AM05 gives rhombohedral Ge3Si11 in #160 (remark: doubtful: it includes the strain energy of another functional's geometry) a ΔE_f of 0.02 eV per atom.

HSE06 hybrid DFT gives tetragonal MgHgPb2P4 in #82 a ΔE_f of 0.00 eV per atom.

DFT-LDA predicts that triclinic H2InCl5 in #1 has a ΔE_f of -1.03 eV per atom.

DFT-LDA predicts that tetragonal Al4NP2Sb in #115 (remark: doubtful: it includes the strain energy of another functional's geometry) has a ΔE_f of -0.49 eV per atom.

HSE06 hybrid DFT predicts that Si3GeO8 in P1 has a ΔE_f of -2.61 eV per atom.

DFT (PBEsol) gives orthorhombic BAl3P3As in #25 a ΔE_f of -0.30 eV per atom.

r²SCAN+SOC predicts that rhombohedral Lu3InC6N12 in #146 has a ΔE_f of -0.73 eV per atom.

DFT (PBEsol) predicts that rhombohedral InAl2 in #166 has a ΔE_f of 0.28 eV per atom.

vdW-DF-C09 gives orthorhombic Ru2IrZn6Pd3 in #65 (remark: doubtful: it includes the strain energy of another functional's geometry) a ΔE_f of -0.28 eV per atom.

AM05 gives triclinic BaHfSe3 in #2 (remark: doubtful: it includes the strain energy of another functional's geometry) a ΔE_f of -1.62 eV per atom.

PET-MAD-S 1.6 (machine-learned potential) gives Mg2Al in P63/mmc a ΔE_f of 0.04 eV per atom.

AM05 predicts that orthorhombic Cs2TlCl3 in #71 has a ΔE_f of -1.59 eV per atom.

PET-OMAD-S+D3(BJ) (machine-learned potential) predicts that rhombohedral Cd2Pb2S3Te in #160 has a ΔE_f of -0.36 eV per atom.

HSE06 hybrid DFT predicts that orthorhombic Y3SbS2 in #71 has a ΔE_f of -1.88 eV per atom.

r²SCAN+SOC gives tetragonal Ga4PN2Sb in #115 a ΔE_f of -0.10 eV per atom.

DFT (PBEsol) predicts that monoclinic Cs3RbAg2P2 in #6 has a ΔE_f of -0.32 eV per atom.

SevenNet-l3i5 (machine-learned potential) predicts that cubic WNi3 in #223 has a ΔE_f of -0.02 eV per atom.

r²SCAN+SOC predicts that hexagonal Li2CuAs in #194 has a ΔE_f of -0.59 eV per atom.

HSE06 hybrid DFT gives chalcopyrite AgAlSe2 (remark: doubtful: it includes the strain energy of another functional's geometry) a ΔE_f of -0.78 eV per atom.

PET-OMAD-S (machine-learned potential) gives orthorhombic Sc2RuP in #38 (remark: doubtful: it relaxed to a cell whose proportions differ from the given one's by over 8%) a ΔE_f of -0.96 eV per atom.

DFT (PBEsol) gives tetragonal Bi2O2Se in #139 a ΔE_f of -1.05 eV per atom. Experiment gives Bi2O2Se (I4/mmm) a formation enthalpy of -438 kJ/mol (give or take 0.035, at 298 K, from decomposition pressures).

WC predicts that orthorhombic IrRuCu2Al4 in #35 (remark: doubtful: it includes the strain energy of another functional's geometry) has a ΔE_f of -0.59 eV per atom.

DFT (PBEsol) gives orthorhombic Ga2Al2As3Bi in #42 a ΔE_f of -0.23 eV per atom.

SCAN+rVV10 gives cubic Y4N3 in #221 a ΔE_f of -1.70 eV per atom.